Calculated properties

Formula & Space group & System & Theory & Remark & Result & experimental value \\
\hline
Al₂CdO₄ & R3m & - & WC & doubtful: it includes the strain energy of another functional's geometry & ΔHf -2.50 eV per atom & Al2CdO4 (phase not stated): formation enthalpy = -1919 kJ/mol (298 K) \\
ZrCu & Pm3̄m & uniaxial [111] strain of +1.5% & PBEsol & without LO-TO splitting & highest optical phonon frequency at Γ 163 cm^-1 & - \\
BaSbTe2F & C2/m & - & HSE06+D3(BJ) & - & cell volume per atom 29.4 Å³/atom & - \\
BaLaFeNbO6 & I-4 & - & WC & - & theoretical Eg 0.00 eV & - \\
UK₂F₆ & P6̄2m & - & BEEF-vdW & - & cell volume per atom 16.5 Å³/atom & volume = 15.49 Å³/atom (diffraction) \\
SnGaFe₂Mn₄ & Pmmm & - & PBEsol & - & crystal density 8.678 g/cm3; mean nearest-neighbour distance 2.524 Å; unit cell dimension a 3.586 Å; cell length b 3.780 Å; c 7.337 Å; avg. NN distance at the Sn site (12 neighbors) 2.648 Å & - \\
VHf₂SSe₅ & P3m1 & - & r2SCAN+SOC & - & net spin moment 0.12 Bohr magnetons per atom & - \\
AlCu₅Co₂ & R3̄m & - & PBEsol & - & net spin moment 0.38 Bohr magnetons per atom & - \\
ordered Cs₀.₅K₀.₅PbAs & P3m1 & - & PBEsol & - & single-crystal elastic constant C13 14.35 GPa; single-crystal elastic constant C33 31.17 GPa; single-crystal elastic constant C44 13.56 GPa; Voigt-Reuss-Hill Poisson ratio ν_VRH 0.264; polycrystalline longitudinal sound velocity 2.606 km s⁻¹; vt (polycrystal) 1.475 km s⁻¹ & - \\
Mn2RuGa & P4/mmm & at 2 GPa & TM & - & net spin moment 0.00 Bohr magnetons per atom & Mn2RuGa (C1b, F-43m): saturation moment per atom = 0.1 μB (cubic film) \\
ordered Ta₀.₅Nb₀.₅Rh₃ & P4/mmm & (001) biaxial strain, ε = -3% & r²SCAN & - & unit cell dimension a 5.306 Å; c 3.977 Å; crystal density 13.22 g/cm3; mean nearest-neighbour distance 2.653 Å; shortest center-to-vertex distance in the Rh coordination polyhedron 2.653 Å; maximum first-shell Rh–neighbour separation r_max 2.734 Å & - \\
YbLaSe₂S & Cmc2₁ & - & r²SCAN & doubtful: two programs disagree under PBEsol; 4f levels left out & theoretical Eg 0.95 eV & - \\